cadmium cobalt sulfide (Cd3CoS4) [Amm2] by PET-OMat-S (machine-learned potential) → volume 24.0 Å³/atom
Ti2Cl3I3 [Pm], +2.25% uniaxial strain along [010] by vdW-DF-cx → volume 30.4 Å³/atom
TlGaPAs [Pmm2] by PET-MAD-S 1.6 (machine-learned potential) → volume 25.1 Å³/atom
orthorhombic nickel monosilicide [Pnma], -2% biaxial strain in the (001) plane by DFT-LDA (remark: doubtful) → energy relative to the unstrained cell 10.50 meV/atom
AsF5 [I4/m] by PBE+D3(BJ) → lowest optical phonon at the zone centre (negative if imaginary) -110.8 cm⁻¹, mean electronic relative permittivity 2.156
germanium monoselenide, two-dimensional crystal, +3% biaxial strain in its plane by r²SCAN+rVV10 → ionization potential 4.82 eV
tantalum niobium oxide (TaNbO5) [Cmcm], at 8 GPa by GGA-PBE (remark: doubtful) → hole mass (harmonic mean over directions) 0.954 m_e
BaMoO3 [Cmcm] by GGA-PBEsol → formation energy -2.27 eV/atom [experiment: BaMoO3 (cubic perovskite, Pm-3m): formation enthalpy -1228 kJ/mol (powder, 298.15 K, oxygen bomb calorimetry)]
sodium ruthenium iridium oxide (Na4RuIrO6) [C2], at 4 GPa by GGA-PBEsol → volume 10.8 Å³/atom
Nd2O2S [P-3m1] by r²SCAN → largest spin moment on one atom 2.662 μB
gallium aluminum nitride (Ga2AlN3) [P3m1], +3% biaxial strain in the (0001) plane by GW (G0W0 from LDA) → computed band gap 3.17 eV [experiment: Ga2AlN3 (alloy, P63mc): band gap 4.09 eV (film, photoluminescence peak)]
MoSTe [R3m], -1.6% biaxial strain in the (0001) plane by PET-MAD-S 1.6+D3(BJ) (machine-learned potential) → lowest optical phonon at the zone centre (negative if imaginary) 159.7 cm⁻¹
yttrium cobalt germanide (YCo2Ge2) [I4/mmm] by SCAN → volume 15.3 Å³/atom
SnGeTe2, two-dimensional crystal by PBE0@PBE → electron affinity 3.30 eV
SnCSi2O8 [P3m1], at 6 GPa by HSE06@PBE → computed band gap 5.11 eV
strontium vanadium manganese oxide (Sr2VMnO6) [P4/mmm] by CHGNet 0.3.0 (machine-learned potential) → shear modulus (Hill average) 59.37 GPa, Young's modulus (Hill average) 154.5 GPa, elastic constant C11 199.5 GPa, elastic constant C12 106.5 GPa, elastic constant C13 93.40 GPa, elastic constant C33 184.5 GPa